## orthorhombic B8N7Sb [Fmm2]
DFT (LDA) results
calculated minimum direct band gap: 1.258 eV

## CuPt-ordered Ga0.5Al0.5As [R3m], uniaxial [0001] strain of -2.25%, laterally clamped
HSE03 results
calculated minimum direct band gap: 1.579 eV

## Sc2Ge2Te5 [P-3m1], +1.5% biaxial strain in the (0001) plane
GLLB-SC results
calculated minimum direct band gap: 1.194 eV

## wurtzite cadmium telluride
vdW-DF-cx results
calculated minimum direct band gap: 0.823 eV
experimental value: CdTe (wurtzite, P63mc): band gap 1.53 eV (nanostructure, micro-photoluminescence)

## BSnN2Cl [I-4m2]
DFT (r2SCAN) results
calculated minimum direct band gap: 1.863 eV

## cubic ordered Ga0.25Al0.75N [P-43m], (001) biaxial strain, ε = +1%
HSE06@PBE results
calculated minimum direct band gap: 4.497 eV
experimental value: Ga0.25Al0.75N (alloy, wurtzite, P63mc): band gap 5.25 eV (film, 300 K, deep-UV photoluminescence)

## hexagonal Ag3Cl2Br [P-6m2]
GW (G₀W₀@PBE) results
calculated minimum direct band gap: 1.910 eV

## monoclinic ordered Si0.25Ge0.75O2 [C2/m]
optB86b-vdW+U results
calculated minimum direct band gap: 1.902 eV

## rhombohedral magnesium zinc selenide (MgZn5Se6) [R3]
HSE06@PBE results
calculated minimum direct band gap: 2.527 eV

## zirconium diselenide, freestanding sheet
DFT-PBE results
calculated minimum direct band gap: 1.077 eV

## rhombohedral lead cadmium selenide (PbCdSe2) [R3m]
HSE06@PBE results
calculated minimum direct band gap: 2.192 eV

## matlockite PbFCl, uniaxial [001] strain of -4.5%, laterally clamped
GLLB-SC results
calculated minimum direct band gap: 5.899 eV
experimental value: unstrained PbFCl (P4/nmm): band gap 5.2 eV (single crystal, reflection spectroscopy)

## hexagonal HfSiC2 [P6_3mc], (0001) biaxial strain, ε = -1.6%
DFT-PBEsol results
calculated minimum direct band gap: 0.721 eV

## hexagonal lanthanum oxysulfide [P-3m1]
RPBE results
calculated minimum direct band gap: 3.386 eV

## Y2Bi2Se3Te3 [Cm], -3% biaxial strain in the (100) plane
PBE0@PBE results
calculated minimum direct band gap: 2.145 eV

## trigonal ordered SnS1.5Se0.5 [P3m1], (0001) biaxial strain, ε = +0.5%
PBE0@PBE results
calculated minimum direct band gap: 2.477 eV

## quartz-type boron phosphate
HSE06@PBE results
calculated minimum direct band gap: 9.569 eV

## trigonal HfSSe [P3m1]
HSE06@PBE results
calculated minimum direct band gap: 2.532 eV

## rock-salt calcium selenide
B3PW91 results
calculated minimum direct band gap: 4.481 eV
experimental value: smallest direct gap 4.9 eV

## monoclinic hafnium zirconium oxide (HfZr2O6) [C2], uniaxial [100] strain of +2.4%
PBE0@PBE results
remark: doubtful: the pseudopotential, basis or grid may have caused an error
calculated minimum direct band gap: 6.956 eV

## tetragonal lithium zirconium tungsten oxide (Li2ZrWO6) [P4/m]
DFT-PBEsol results
calculated minimum direct band gap: 2.120 eV

## monoclinic indium gallium aluminum nitride (InGa4AlN6) [Cm]
HSE06@PBE results
calculated minimum direct band gap: 2.787 eV

## rhombohedral barium magnesium selenide (BaMgSe2) [R-3m], pressurized to 6 GPa
HSE06@PBE results
calculated minimum direct band gap: 3.160 eV

## monoclinic GeSi2O6 [C2], uniaxial [001] strain of +2%
HSE06@PBE results
calculated minimum direct band gap: 6.628 eV

## hexagonal tungstic oxide [P6/mmm], pressurized to 15 GPa
PBE0@PBE results
calculated minimum direct band gap: 3.727 eV
experimental value: WO3 (P21/c) at ambient pressure: smallest direct gap 3.5 eV (direct optical gap, photoelectrochemical)

## Sr3O2Se [I4/mmm]
HSE06@PBE results
calculated minimum direct band gap: 3.401 eV

## HfZr3O8 [Amm2]
DFT (r2SCAN) results
calculated minimum direct band gap: 4.753 eV

## Y2HfTiO7 [Cm], -1% biaxial strain in the (010) plane
HSE03 results
calculated minimum direct band gap: 5.736 eV

## trigonal magnesium germanium nitride [P3m1], (0001) biaxial strain, ε = +3%
DFT (r2SCAN) results
calculated minimum direct band gap: 0.272 eV
experimental value: MgGeN2 (Pna21): band gap 4.28 eV (film, optical transmittance)

## trigonal ordered Ga0.75Al0.25As [P3m1], uniaxial [0001] strain of -1.5%
DFT (LDA) results
calculated minimum direct band gap: 0.424 eV
experimental value: Ga0.75Al0.25As (alloy, F-43m): band gap 1.81 eV (film, 300 K, direct, reflectivity)

## orthorhombic rubidium silver iodide (RbAg2I3) [Cmcm]
DFT-PBEsol results
calculated minimum direct band gap: 2.093 eV

## zinc-blende GaAs [F-43m]
PBE0 results
calculated minimum direct band gap: 1.838 eV
experimental value: band gap 1.42 eV (sphalerite, 298 K)